Computed values

Ag2HgSiS2Se2 (Fmm2), Te substituting for S, 1 in 8 | HSE06 hybrid DFT | theoretical largest eigenvalue gap in the neighborhood of the Fermi level: 0.951 eV | theoretical HOMO-LUMO gap: 0.951 eV
B₃N₆NaSr₄ (Im-3m) | r2SCAN meta-GGA | lattice parameter along the a axis: 7.536 Å [measured: a = 7.568 Å (X-ray diffraction)]
BaBrPSr (R3m), V_P[0] center, 28-atom cell | r2SCAN meta-GGA | average outward displacement of the defect's nearest neighbors: 0.077 Å | largest atomic shift in the host crystal: 0.095 Å
intermetallic BaMgAu₂Zn, slab cut parallel to the (100) plane, about 9 Å thick, with Ag for the outermost Au | HSE06 hybrid DFT | WF: 3.28 eV
Zn6S2Se3Te (P-4m2), neutral Te-on-Se antisite (site 1 of 2), 24-atom cell, from the pure elements | PET-OMAD-S+D3(BJ) (machine-learned potential) | formation energy: 0.75 eV
TiV2Ru (F-43m), (110) surface, 6.4 Å film | r2SCAN+SOC | surface formation energy: 2.69 J m-2
strontium telluride SrTe₂ (I4/mcm), (100) surface plane, 6.9 Å film | mBEEF (remark: doubtful: it includes the strain energy of another functional's geometry) | surface formation energy: 0.33 J m-2
double perovskite barium holmium niobate, (110) surface plane, 11.9 Å film | DFT (PBEsol) | CBM depth below vacuum: 4.02 eV